Computed values

cubic Zr3S4 in I4132, cubic by r2SCAN => formation energy -1.78 eV/atom
monoclinic CoRh2 in Cm, monoclinic by r2SCAN => formation energy 0.02 eV/atom
orthorhombic Sc2NbB4 in Imm2, orthorhombic by r²SCAN+rVV10 => formation energy -0.76 eV/atom
cubic CuSb2 in Fm-3m, cubic by r²SCAN+rVV10 => formation energy 0.20 eV/atom
hexagonal Sn2MoS2 in P-6m2, hexagonal by vdW-DF-cx => formation energy -0.50 eV/atom
tetragonal BaHf2Sn4 in I4/mmm, tetragonal by r2SCAN => formation energy -0.28 eV/atom
Sr21La6O26 in I4/mmm by r2SCAN => formation energy -2.88 eV/atom
hexagonal Hf3Ti2B8Sb in P-6m2, hexagonal by r2SCAN => formation energy -0.94 eV/atom
TiMo2Si6 in Fmmm by r2SCAN => formation energy -0.43 eV/atom
orthorhombic TlPdTe in Pnma, orthorhombic by r2SCAN => formation energy -0.27 eV/atom
chalcopyrite CuAlS2 in I-42d by r2SCAN => formation energy -0.97 eV/atom
cubic Sc3ZrON3 in Pm-3m, cubic by PBEsol => formation energy -2.37 eV/atom
rhombohedral W2O3 in R-3c, rhombohedral by r²SCAN+U => formation energy -1.55 eV/atom
trigonal HgGe3Si4As2 in P-3m1, trigonal by r²SCAN+rVV10 => formation energy 0.01 eV/atom
rhombohedral BiTe in R3m, rhombohedral by r²SCAN+rVV10 => formation energy -0.18 eV/atom; vs experiment: BiTe (P-3m1): formation enthalpy = -34 kJ/mol (298 K, EMF of concentration cells)
trigonal TlPb2 in P-3m1, trigonal by PBEsol => formation energy -0.01 eV/atom
tetragonal Mg4GeSe5 in I4/m, tetragonal by r²SCAN+rVV10 => formation energy -1.19 eV/atom
La2NiTiO6 in P-1 by r²SCAN+U => formation energy -3.23 eV/atom
monoclinic TiV5O8 in Cm, monoclinic by r²SCAN+U => formation energy -2.51 eV/atom
tetragonal RuOCl4 in I4, tetragonal by optB86b-vdW => formation energy -0.62 eV/atom
tetragonal Ra3Sn2O5S2 in I4/mmm, tetragonal by r²SCAN+rVV10 => formation energy -2.23 eV/atom
monoclinic B5C2 in C2/c, monoclinic by r²SCAN+rVV10 => formation energy -0.07 eV/atom
rhombohedral Ga4HfSe6 in R-3m, rhombohedral by r²SCAN+D4 => formation energy -0.92 eV/atom
cubic Rb4Sr28Sn11Bi28 in P23, cubic by r²SCAN+rVV10 => formation energy -0.77 eV/atom